Computed values

We ran PET-MAD-S 1.6 (machine-learned potential) on SrMg₂AsP (space group P-3m1) ((2+2) SL) and found that its volume is 24.1 Å³ per atom. When Ga₃AlN₃As (space group Pm) is calculated with GGA-PBEsol, the volume is 13.5 Å³ per atom. When LiFe₂SiP (space group I4mm) is calculated with SevenNet-l3i5 (machine-learned potential), the volume is 13.4 Å³ per atom. We ran r²SCAN on MgMoO₄ (space group Cmcm) and found that its volume is 13.1 Å³ per atom. Experiment gives MgMoO4 (C2/m) a volume of 13.23 Å³/atom (293 K, diffraction). We ran PBEsol+SOC on fluorite-type AuIn₂ (+1.6% strain applied along the [111] axis) and found that its volume is 23.2 Å³ per atom. Measurements on unstrained AuIn2 (Fm-3m) find a volume of 22.91 Å³/atom (diffraction). We ran GGA-PBEsol on KCaSb (space group P4/nmm) and found that its volume is 38.0 Å³ per atom. We ran r²SCAN on half-Heusler TaRuSb and found that its volume is 19.4 Å³ per atom. We ran PET-MAD-S 1.6 (machine-learned potential) on Ta₂NbSb (space group P4₂/mmc) and found that its volume is 18.3 Å³ per atom. We ran r²SCAN+SOC on Cs4TlI3Cl2 (space group P1) and found that its volume is 50.3 Å³ per atom. When Cu₂BeSiS₃Se (space group Cm) is calculated with GGA-PBEsol, the volume is 17.0 Å³ per atom. When Ce4Mn4SiGe3 (space group I4mm) is calculated with HSEsol, the volume is 18.3 Å³ per atom. When L10 MnPd (space group P4/mmm) (-0.75% uniaxial strain along [110]) is calculated with PET-OMat-S (machine-learned potential), the volume is 15.2 Å³ per atom. In experiments on unstrained MnPd (P4/mmm), the volume is 14.84 Å³/atom (diffraction). When Y₃AsS₂ (space group P-3m1) is calculated with optPBE-vdW, the volume is 22.6 Å³ per atom. We ran HSE on IrRhZnAl (space group F-43m) and found that its volume is 13.3 Å³ per atom. When cubic MnZrF₆ (space group Fm-3m) (-0.5% (001) biaxial strain) is calculated with GGA-PBEsol, the volume is 17.2 Å³ per atom. We ran PET-OMAD-S (machine-learned potential) on Zr₃Pd₄Bi₄ (space group I-42m) and found that its volume is 23.8 Å³ per atom.